DFT results

formula	symmetry	system	theory	volume [Å³/atom]	measured
NiFeB	Ima2, no. 46	-2.4% [010] uniaxial strain	PET-OMat-S (machine-learned potential)	9	-
Nb5MoN6	P-6m2	+0.8% biaxial strain in the (0001) plane	MACE-MPA-0 (machine-learned potential)	11	-
MgZnCl4	P2/m	-	rVV10	22	-
HfZrCl$_6$	P$\bar{3}$1m, no. 162	-	optB88-vdW	26	-
CrW$_2$HfN$_2$	P4mm, no. 99	-	SevenNet-0 (machine-learned potential)	12	-
Ge$_2$BiSb$_3$Te$_8$	Pm, no. 6	-	MACE-MPA-0 (machine-learned potential)	31	-
AlTi	Pnma, no. 62	-	GGA-PBEsol	16	-
LaYAl2O6	P4/mmm	-	SevenNet-0 (machine-learned potential)	11	-
AgLi$_2$HF$_2$	P$\bar{3}$m1, no. 164	(0001)-plane biaxial strain: -1.5%	PET-MAD-S 1.6 (machine-learned potential)	10	-
TiZrN$_2$	R$\bar{3}$m, no. 166	-	PET-OMat-S (machine-learned potential)	11	-
ZrS	P4/nmm, no. 129	(100)-plane biaxial strain: +1%	LDA	17	unstrained ZrS (P4/nmm): volume = 19.88 Å³/atom (diffraction)
SnSiO$_4$	I$\bar{4}$, no. 82	-	GGA-PBEsol	18	-
Bi$_2$Sr	Cmcm, no. 63	-	PET-OMat-S (machine-learned potential)	35	-
2H-NbSe2	P63/mmc	-0.5% biaxial strain in the (0001) plane	r²SCAN+D3(BJ)	22	unstrained NbSe2 (P63/mmc): volume = 21.44 Å³/atom (diffraction)
Rb3In	Fm-3m	at 6 GPa	PET-OMat-S (machine-learned potential)	36	-
OsCdSr$_2$O$_6$	Fm$\bar{3}$m, no. 225	-	GGA-PBEsol	14	-
rock-salt MgTe	-	-	WC	26	MgTe (P63mc): volume = 33.00 Å³/atom (diffraction)
Ge$_7$C	C2/m, no. 12	-	PET-OMAD-S (machine-learned potential)	20	-
nordenskiöldine (CaB$_2$SnO$_6$)	-	-	PW91	11	volume = 10.96 Å³/atom (diffraction)
Co$_2$GeSi	P2$_1$, no. 4	-	GGA-PBE	12	-
GeSi2	Imm2	+0.8% biaxial strain in the (001) plane	r²SCAN	21	-
NiPdSi$_2$	Pmn2$_1$, no. 31	-	PET-OMat-S (machine-learned potential)	14	-
AlCoTa	Cmmm, no. 65	-	r²SCAN	14	-
δ3-MoN	-	(0001)-plane biaxial strain: +1.5%	GGA-PBEsol	10	unstrained MoN (P63mc): volume = 10.01 Å³/atom (diffraction)